Computed values

In$_{5}$Te$_{2}$Se$_{2}$S (#160), (11$\bar{2}$0) facet, 8.3-Å-thick slab | HSE06 | computed band gap 0.00 eV
InPt$_{3}$ (#12) | r2SCAN | lattice constant a 5.783 Å | lattice constant b 5.783 Å | lattice constant c 8.296 Å
Sc$_{4}$S (#166), $\mathrm{Se_{S}}$, sublattice concentration 1/7 | OFR2 | density of states within about 0.4 eV of the Fermi level 1.334 states/eV per atom
Zn$_{2}$BeMgO$_{4}$ (#121), (100) facet, 11.0-Å-thick slab | SevenNet-l3i5 (machine-learned potential) | surface energy 2.46 J/m²
Zn$_{2}$MgS$_{2}$Se (#44), (100) facet, 9.7-Å-thick slab | HSE06 | surface energy 0.44 J/m²
GaInNb$_{6}$ (#200) | SCAN (remark: doubtful: it includes the strain energy of another functional's geometry) | formation energy -0.18 eV per atom
Cu$_{2}$Ca$_{2}$AsSb (#187), (11$\bar{2}$0) facet, 6.4-Å-thick slab | HSE06 | computed smallest direct gap 1.044 eV
Bi$_{4}$O$_{7}$ (#2) | TPSS (remark: doubtful: it includes the strain energy of another functional's geometry) | formation energy -1.15 eV per atom
IrO2 (P42/mnm), Li substituting for Ir, 1 in 8 | r2SCAN | substitution energy -1.07 eV
MgNa$_{3}$HP$_{2}$O$_{8}$ (#2), $\mathrm{Ge_{P}}$, sublattice concentration 1/6 | PBEsol | substitution energy 5.51 eV
2H-tungsten ditelluride (#194), $\mathrm{Cl_{Te}}$, sublattice concentration 1/16 | rVV10 | computed widest gap near the Fermi level 0.261 eV | computed gap between filled and empty levels 0.000 eV [experimental value: WTe2 (Pmn21): band gap = 0.07 eV (nanostructure, 1 layer, micro-focus laser ARPES at 30-40 K)]
AgPtY (#63), (010) facet, 14.3-Å-thick slab | r2SCAN | surface energy 1.57 J/m²
TaBa$_{2}$O$_{4}$ (#139), neutral $\mathrm{V_{Ba}}$, supercell size: 35 atoms | PBEsol | mean outward shift of the defect site's first shell of neighbours 0.108 Å | largest shift of a host atom 0.188 Å
Ti$_{2}$ScSb (#63), (010) facet, 9.8-Å-thick slab | PBEsol | surface energy 1.11 J/m²
Rh$_{2}$IrHf (#123), neutral $\mathrm{V_{Hf}}$, supercell size: 32 atoms | r2SCAN | density of states within about 0.4 eV of the Fermi level 0.877 states/eV per atom
Al$_{5}$Cu$_{2}$Ni$_{2}$Co (#99), (110) facet, 8.2-Å-thick slab | optPBE-vdW (remark: doubtful) | work function 4.78 eV
Sn$_{2}$CuCo (#164), (10$\bar{1}$0) facet, 6.9-Å-thick slab | PBEsol | work function 4.26 eV
Mg3CdZn2S6 (Cm), neutral Zn-on-Mg antisite (site 3 of 3), 36-atom cell, from the pure elements | HSE06 (remark: doubtful: it includes the strain energy of another functional's geometry) | formation energy 1.21 eV
Hf4Se5Te3 (Pm) | rVV10 | formation energy -1.07 eV per atom
Sc3Zr2Co2 (C2/m), (001) surface, 22.3 Å film | r2SCAN | mean distance to the nearest neighbour 2.526 Å | distance between the film's outermost nuclei 21.42 Å | shortest distance between two atoms 2.418 Å
WIrO$_{5}$ (#38), $\mathrm{Cl_{O}}$ (next to 2 Ir and 1 W), sublattice concentration 1/20 | vdW-DF2 | density of states within about 0.4 eV of the Fermi level 0.357 states/eV per atom
Nb$_{2}$B$_{3}$ (#63), $\mathrm{Ni_{Nb}}$ (12-fold site), dopant: Ni, 12.5% | r2SCAN | lattice constant a 3.339 Å | lattice constant b 19.32 Å | lattice constant c 3.101 Å | mean distance from the doped site to its 12 nearest neighbours 2.468 Å | change in volume per atom -0.755 %
Al$_{2}$Ga$_{3}$BAs$_{6}$ (#1), $\mathrm{Si_{Al}}$ (site 1 of 2), sublattice concentration 1/4 | r2SCAN+rVV10 | computed widest gap near the Fermi level 0.659 eV | computed gap between filled and empty levels 0.000 eV
Y6UO12 (R-3), neutral Y interstitial, 38-atom cell | GAM | net spin moment of the cell 3 μB | largest spin moment on one atom 1.775 μB
NbV4Mn5 (P4/mmm), (110) surface, 6.1 Å film | PET-OMat-S (machine-learned potential) | surface energy 2.71 J/m²
Zn$_{2}$CdMgO$_{4}$ (#25) | DD-r2SCANH | computed widest gap near the Fermi level 3.205 eV | computed gap between filled and empty levels 3.205 eV
Ti$_{4}$C$_{3}$O (#65), $\mathrm{Ge_{C}}$ (site 2 of 2), sublattice concentration 1/12 | PBEsol | density of states within about 0.4 eV of the Fermi level 0.346 states/eV per atom
AlPt$_{2}$Mg (#139), (100) facet, 8.2-Å-thick slab | HSE06 (remark: doubtful: it includes the strain energy of another functional's geometry) | surface energy 1.51 J/m²
Sc$_{3}$MgN (#1), $\mathrm{As_{N}}$ (site 2 of 2), sublattice concentration 1/6 | optB88-vdW | density of states within about 0.4 eV of the Fermi level 1.004 states/eV per atom
Ga$_{3}$InPAs$_{3}$ (#160), (11$\bar{2}$0) facet, 6.1-Å-thick slab | HSE06 | ionization potential 5.48 eV
AuAgRb$_{2}$H$_{6}$ (#139), (100) facet, 11.7-Å-thick slab | MS-PBEl | electron affinity 1.82 eV
Cu$_{2}$PdY$_{3}$Mg$_{3}$ (#189), (10$\bar{1}$0) facet, 6.4-Å-thick slab | vdW-DF2 | computed band gap 0.00 eV